Calculations on InAlSb2 (P-4m2, No. 115) (ε_biaxial = -2.25%, strain plane (001)) with PBE yield a calculated largest energy gap near the Fermi level of 0.368 eV and a calculated electronic gap between occupied and empty levels of 0.368 eV.

Calculations on a thin (100)-oriented layer of NiCu (film thickness ~8 Å, {111}-oriented with respect to the parent cubic axes, Ag in place of the outermost Cu) with WC (remark: doubtful) yield a DOS within ~0.2 eV of EF of 1.100 states/eV per atom and a maximum spin magnetic moment on a single atom of 0.369 Bohr magnetons.

With WC, we obtain for a Hg3ZnSe2Te2(010) slab (Cm, No. 8) (film 10.9 angstroms in thickness) an ionization potential of 5.05 eV.

Calculations on the H_{i} (q = 0) defect in ε-hafnium dihydride (48-atom supercell) with optB86b-vdW yield a DOS within ~0.4 eV of EF of 0.212 states/eV per atom.

Calculations on AlIn5WO12 (P1, No. 1) with MACE-MPA-0+D3(BJ) (machine-learned potential) yield a V/N of 12.1 Å^3/atom.

Calculations on the Bi_{Hf} defect in a sheet of HfTiS2Se2 (25% Bi-doped) with rev-vdW-DF2 yield a DOS within ~0.4 eV of EF of 0.169 states/eV per atom.

With r²SCAN, we obtain for a Cd2SeS(100) slab (Pmn21, No. 31) (film 4.3 angstroms in thickness) an E_vac − E_CBM of 3.71 eV.

Calculations on a WRuO4(100) slab (Cmmm, No. 65) (film 13.5 angstroms in thickness) with PBEsol yield a work function Φ of 5.67 eV.

Calculations on rock-salt gallium arsenide with PBE (remark: doubtful) yield a DOS within ~0.4 eV of EF of 0.516 states/eV per atom.

Calculations on a sheet of Ga3Te2S with PBE+D3 yield an E_vac − E_CBM of 3.78 eV.

Calculations on a GaAlNP(11-20) slab (R3m, No. 160) (film 5.3 angstroms in thickness) with PBE+D3(BJ) yield an E_vac − E_CBM of 4.60 eV.

Calculations on ferroelectric LiNbO3 (R3c) with PBEsol yield a calculated bandgap of 3.46 eV. Measurements on LiNbO3 (R3c) find an optical gap of 3.8 eV (single crystal, onset of fundamental absorption, approximate).

With PBE, we obtain for a neutral Sc vacancy in LaScH4 (R-3m) (24-atom cell) a DOS within ~0.4 eV of EF of 0.266 states/eV per atom.

With PBE, we obtain for Zr4C3N (Pm-3m, No. 221) a ρ of 6.724 g/cm³, an average nearest-neighbour interatomic distance of 2.340 angstrom, a length of lattice vector a of 4.679 angstrom, an average distance from N to its 6 nearest neighbors of 2.340 angstrom and an average distance from C to its 6 nearest neighbors of 2.340 angstrom.

With PBE, we obtain for the Tl_{Cd} defect in CdZnTe2 (P3m1, No. 156) (on 1 of 9 sublattice sites) (remark: doubtful) a cell spin magnetic moment of 0.396 Bohr magnetons and a maximum spin magnetic moment on a single atom of 0.057 Bohr magnetons.

Calculations on the Te_{P} defect in Al2NP (R3m, No. 160) (on 1 of 7 sublattice sites) with PET-OMat-S (machine-learned potential) yield a ΔE_sub of 1.62 eV.

With LDA, we obtain for a two-dimensional (2D) nanosheet of TaSnS4 (P2/m, No. 10) (1 layer thick) a work function Φ of 5.78 eV.

With SevenNet-l3i5+D3(BJ) (machine-learned potential), we obtain for Cs2CdSeSO6 (R3m, No. 160) a polycrystalline shear wave velocity of 1.844 km/s and a ΘD (elastic) of 231.9 K.

With HSE06@PBE, we obtain for a cadmium metagermanate(11-20) slab (R-3c, No. 167) (film 7.9 angstroms in thickness) a calculated minimum vertical band gap of 2.445 eV.

Calculations on potassium lutetium tetrafluoride (R-3m, No. 166) with PBE yield a conduction-band effective mass of 0.54 mₑ.

With PBE, we obtain for β-tin a DOS within ~0.4 eV of EF of 0.506 states/eV per atom.

With PBE+D3(BJ), we obtain for the As_{Se} defect in Sn3S4Se2 (P-3m1, No. 164) (on 1 of 8 sublattice sites) (remark: doubtful) a cell spin magnetic moment of 0.238 Bohr magnetons and a maximum spin magnetic moment on a single atom of 0.053 Bohr magnetons.

With PBEsol, we obtain for an orthorhombic iron ditelluride(010) slab (film 12.3 angstroms in thickness) an average nearest-neighbour interatomic distance of 2.498 angstrom, a height difference between the highest and lowest nuclei in the film of 11.36 angstrom and a separation of the closest pair of atoms of 2.447 angstrom.

Calculations on TaWO4 (Cmmm, No. 65) with LDA (remark: doubtful: it includes the strain energy of another functional's geometry) yield a formation energy per atom of -2.58 eV atom⁻¹.

With PBE, we obtain for AgSn2 (Fm-3m, No. 225) (remark: doubtful) a DOS within ~0.2 eV of EF of 0.572 states/eV per atom and a mean Fermi velocity ⟨vF⟩ of 9.918 10⁵ m/s.

With PW91, we obtain for an iron(110) slab (Fm-3m, No. 225) (film 3.6 angstroms in thickness) (remark: doubtful) a specific surface energy of 3.40 J/m2. Measurements on Fe (Im-3m) find a mean surface energy of 1.95 J/m².

With PET-OMat-S (machine-learned potential), we obtain for a Li3Ga2(0001) slab (R-3m, No. 166) (film 9.2 angstroms in thickness) a specific surface energy of 1.64 J/m2.

With PBEsol, we obtain for a ZrMo2N3(010) slab (Cmc21, No. 36) (film 15.0 angstroms in thickness) a DOS within ~0.2 eV of EF of 0.447 states/eV per atom.

Calculations on the v_{Y} (q = 0) defect in Na3CaYSe4 (P-43m, No. 215) (36-atom supercell) with r²SCAN yield a cell spin magnetic moment of 3 Bohr magnetons and a maximum spin magnetic moment on a single atom of 0.308 Bohr magnetons.

Calculations on Cs2Pd2PtS4 (Fmmm, No. 69) with PET-MAD-S 1.6 (machine-learned potential) yield a formation energy per atom of -0.92 eV atom⁻¹.

Calculations on a two-dimensional (2D) nanosheet of indium monotelluride (P-6m2, No. 187) (2-layer stack) with HSE06@PBE yield a calculated minimum vertical band gap of 1.602 eV. When InTe (P63/mmc) is measured, the band gap is 1.8 eV (film, 2 layers, scanning tunnelling spectroscopy).

Calculations on the (010) surface of SrCaZn4P4 (C2/m) (6.0 Å film) with PET-OMAD-S (machine-learned potential) yield a specific surface energy of 0.82 J/m2.